When hexagonal Eu2AgCuAs2 (space group P-6m2) is calculated with PBE, the largest single-site spin moment (m_max) is 6.992 μ_B.
We ran MACE-MPA-0 (machine-learned potential) on trigonal Cd8S5Se3 (space group P3m1) and found that its formation energy per atom is -0.63 eV atom⁻¹.
We ran rigid-ion Morse (force field) on rhombohedral Zn2SnGeO6 (space group R3) (+2.4% (0001) biaxial strain, out-of-plane dimension fixed) and found that its energy relative to the unstrained structure is 16.28 meV atom⁻¹ and its half-trace of the in-plane stress tensor (compression negative) is 9.814 GPa.
When cubic cesium bismuthide (space group Fm-3m) (using the Rb3Bi cell parameters) is calculated with PBEsol, the shear modulus (VRH average) is 6.58 GPa, the Hill-averaged Young's modulus is 17.36 GPa, the second-order elastic constant C11 is 18.46 GPa, the second-order elastic constant C12 is 14.74 GPa and the second-order elastic constant C44 is 14.22 GPa.
When monoclinic HfGe2Si3N8 (space group Pm) (+1.6% (100) biaxial strain, out-of-plane dimension fixed) is calculated with r2SCAN, the electron band mass is 0.38 m_0.
We ran optB88-vdW on rhombohedral GeSe (space group R3m) (remark: without LO-TO splitting) and found that its ω_max(Γ) is 147 cm⁻¹. In experiments on GeSe (gamma, hexagonal layered, P63mc), the highest zone-centre phonon is 269 cm⁻¹ (Raman spectroscopy).
When hexagonal PtSb (space group P63/mmc) (starting prototype: wurtzite) is calculated with PET-MAD-S 1.6 (machine-learned potential), the energy difference ΔE with respect to the P63/mmc phase is 214.3 meV atom⁻¹.
When monoclinic Zr2HfGeSi2N8 (space group Cm) is calculated with HSE06@PBE, the theoretical minimum vertical band gap is 1.971 eV.
When orthorhombic Ta2Ru3Al3 (space group Pmmm) is calculated with PBEsol, the theoretical electronic band gap is 0.00 eV.
When hcp Ag (space group P63/mmc) (-1.2% biaxial strain in the (0001) plane) is calculated with r2SCAN, the electronic density of states near the Fermi level (within about 0.2 eV) is 0.270 states/eV per atom, the avg. Fermi velocity v_F is 14.15 10⁵ m/s and the half-trace of the in-plane stress tensor (compression negative) is -2.309 GPa.
When orthorhombic Hf2WTaO8 (space group Cmmm) ((001)-plane biaxial strain: -1%) is calculated with PBE, the electronic density of states near the Fermi level (within about 0.4 eV) is 0.510 states/eV per atom.
We ran PBE on rhombohedral TaSi4CGe4 (space group R3m) and found that its density ρ is 4.997 g cm⁻³, its ⟨d_NN⟩ is 2.283 angstrom, its a-axis lattice constant is 3.834 angstrom, its cell length c is 46.66 angstrom and its mean first-shell distance ⟨R⟩ for the Ta site is 1.993 angstrom.
We ran RPBE on delafossite CuScO2 (space group R-3m) (remark: doubtful: it includes the strain energy of another functional's geometry) and found that its formation energy per atom is -2.24 eV atom⁻¹.
We ran PBE on CsPbI3 (space group P4/mbm) (-2% biaxial strain in the (001) plane) and found that its electron band mass is 0.20 m_0.
When trigonal Mo2GeSn (space group P3m1) is calculated with PBE, the volume per atom is 20.6 Å3/atom.
We ran AM05 on cubic diamond (carbon) and found that its theoretical minimum vertical band gap is 5.547 eV. Experiment gives it a smallest direct gap of 7.3 eV (diamond, Γ25'v to Γ15c).